DFT results

compound	space group	method	remark	formation energy [eV/atom]	experiment
Al$_2$Fe$_3$Si$_4$	Cmcm	revPBE	-	-0.39	-
Cs$_2$In$_2$Te$_6$O$_{16}$	P$\bar{1}$	r2SCAN	-	-1.40	-
columbite manganese niobate	-	r²SCAN+D3	D3 may have made this false	-2.78	-
AlB2-type titanium diboride	-	vdW-DF3-opt2	-	-1.09	formation enthalpy = -323.9 kJ/mol
beta-thorium disilicide	-	HSE06+D3	-	-0.76	formation enthalpy = -174.1 kJ/mol (hexagonal, 298 K)
pyrite-type platinum diantimonide	Pa$\bar{3}$	HSE06+D3	-	-0.65	formation enthalpy = -161 kJ/mol, or -0.556 eV per atom (at 298 K, by direct synthesis calorimetry)
Ag2MoI4O14	C2/c	PBE0	-	-0.50	-
zircon-type bismuth vanadate	-	r2SCAN	-	-2.12	-
LuNi	Pnma	PBEsol	-	-0.48	formation enthalpy = -94.59 kJ/mol (powder, high-temperature direct synthesis calorimetry)
tetragonal Nb$_5$Ge$_3$	-	rVV10	-	-0.41	-
CsCl-type MgY	-	vdW-DF2	-	-0.11	formation enthalpy = -25.2 kJ/mol (powder)
hexagonal lanthanum oxysulfide	P$\bar{3}$m1	r2SCAN	-	-3.46	formation enthalpy = -1724 kJ/mol (powder, average of compiled experimental values)
Th$_2$S$_3$ (thorium sesquisulfide)	Pnma	vdW-DF-cx	-	-2.08	formation enthalpy = -262 kcal/mol (298 K)
ScNi	Pm-3m	vdW-DF2	-	-0.61	formation enthalpy = -89.4 kJ/mol (powder, direct synthesis calorimetry)
ThO$_2$ (thorium dioxide)	Fm$\bar{3}$m	PBE	-	-3.88	formation enthalpy = -1226.4 kJ/mol, or -4.2369 eV/atom (fluorite, 298 K, combustion calorimetry)
BaMnO3	P63mc	PBE	-	-2.31	-